DFT results

r2SCAN+rVV10 predicts that the (010) surface of ZnGaOF3 (Pmn21) has a semilocal IP of 8.09 eV and a depth of the conduction band minimum below the vacuum level in semilocal DFT of 4.91 eV. DFT (r2SCAN) predicts that BePt (R3̄m) has a K_0 of 203 GPa. r2SCAN+U gives Li6MnO4 (P42/nmc) an E_f of -2.0 eV per atom. When SiAs (C2/m) is measured, the band gap is 1.45 eV (powder, diffuse reflectance). hybrid DFT (HSE06) gives SiAs (P6₃/mmc) a calculated E_g^dir of 2.42 eV and a calculated band-gap energy (incl. SOC) of 1.26 eV. Measurements on AlAgS2 (I-42d) find a band gap of 3.13 eV (chalcopyrite). hybrid DFT (HSE06) predicts that chalcopyrite AlAgS₂ has a calculated energy gap of 3.1 eV. As measured, GeO2 (rutile, P42/mnm) has a band gap of 4.68 eV. hybrid DFT (HSE06) gives GeO₂ (Pnma) a calculated energy gap of 4.5 eV. DFT-PBEsol gives the (101) surface plane of Ni₃B₄ (Immm) (spin polarization neglected) a workfunction of 5.3 eV. DFT (r2SCAN) gives Mn₄KSe₈ (R3̄m) a K_0 of 40 GPa. CCSD(T) on pairs of molecules (with Hartree-Fock, MP2 and D4 for the rest) gives CS₂ (Cmce) a coupled-cluster CCSD(T) lattice energy E_latt of 41.9 kJ/mol. DFT (r2SCAN) predicts that Zn₂Ni₅V (I4/mmm) has a magnetic moment per atom of 0.0 μB/atom. QSGW with the vertex predicts that ZnBeP₄ (P2₁/c) has an E_g (QSGW with vertex corrections) of 2.09 eV and a minimum direct band gap from QSGW with vertex corrections of 2.16 eV. In the lab, Cu3SbS4 (I-42m) shows a density of 4.52 g/cm³ (famatinite, given as specific gravity). r2SCAN+rVV10 gives famatinite Cu₃SbS₄ (I4̄2m) a density of 4.79 g/cm^3, an E_coh per atom of 3.73 eV per atom and a N(E_F) of 0.128 per eV per atom. DFT (r2SCAN) gives Ca3Hf5O3N5 (P4/mmm) a G-modulus of 126 GPa and a Young's modulus of elasticity of 310 GPa. DFT (r2SCAN) gives Al₂InN₃ (Cc) an E_f of -1.1 eV per atom. As measured, Cr5B3 (I4/mcm) has a work function of 2.74 eV (298 K). DFT (r2SCAN) predicts that the (001) surface plane of Cr₅B₃ (I4/mcm) (spin polarization neglected) has a workfunction of 4.8 eV. DFT (r2SCAN) gives NaO₂ (Pnma) a magnetic moment per atom of 0.0 μB/atom. DFT (r2SCAN) predicts that the (0001) surface plane of GaSc₃B₄ (P6̄m2) has a surface energy of 1.6 J/m². r2SCAN+rVV10 predicts that FeTa2O6 (P42/mnm) has a calculated energy gap of 0.8 eV. Measurements on Y2Ge2O7 (P43212) find a volume of 13.01 Å³/atom (295 K, diffraction). r2SCAN+rVV10 predicts that pyrochlore Y2Ge2O7 (Fd-3m) has a volume of 11 Å³ per atom. r2SCAN+rVV10 predicts that VO2F (Cc) has a density of 3.66 g/cm^3, an E_compound − E_competing phases of 1 meV per atom and an E_coh per atom of 5.55 eV per atom. r2SCAN+rVV10 gives Nb₃In₄O₆ (P2₁/m) a G-modulus of 48 GPa and a Young's modulus of elasticity of 122 GPa. DFT (r2SCAN) gives Pt₃Sc₅ (P6₃/mcm) a density of 8.66 g/cm^3, an E_compound − E_competing phases of 29 meV per atom, an E_coh per atom of 5.73 eV per atom and a N(E_F) of 0.91 per eV per atom. DFT (r2SCAN) gives the (111̄) surface plane of Cd₄GeS₆ (Cc) a surface energy of 0.4 J/m². DFT (r2SCAN) gives TcIn₁₄MgO₂₄ (P1) a volume of 13 Å³ per atom.